Simulation summary

crystal	symmetry	case	method	calculated band-gap energy [eV]	measured
monoclinic Rb2HOBr	P21/m	+1% uniaxial strain along [001]	HSE06	5.0	-
orthorhombic SbGaO3	Pcca	-	HSE06	2.7	-
orthorhombic Ag2ScF5	Immm	at 3 GPa	HSE06	3.4	-
AlP	P42/mnm	-	LDA	1.6	AlP (F-43m): band gap = 2.43 eV
rhombohedral ordered Cd0.2Zn0.8S0.6Te0.4	R3m	-	GW (G₀W₀@r²SCAN)	1.5	-
Ba2In2O5	P21/c	on the lattice of Ba2Bi2O5	HSE06	2.3	Ba2In2O5 (Ima2): optical gap = 2.94 eV (at an unstated temperature, by diffuse reflectance spectroscopy, on a polycrystal)
rhombohedral CaZrN2	R-3m	+1% biaxial strain in the (0001) plane	HSE06	1.5	-
AgCu	P63/mmc	on the lattice of SnCu	HSE06	0.0	-
tetragonal YCuMnGe2	I-4m2	+1.5% uniaxial strain along [110]	r²SCAN+rVV10	0.0	-
trigonal MgYAu2Hg2	P-3m1	on the lattice of MgYAu2Zn2	HSE12s	0.0	-
hexagonal Mg2AgAl	P63/mmc	on the lattice of Mg2PdAl	LDA	0.0	-
Zr2InN MAX phase	-	+1.5% biaxial strain in the (0001) plane	HSE06	0.0	-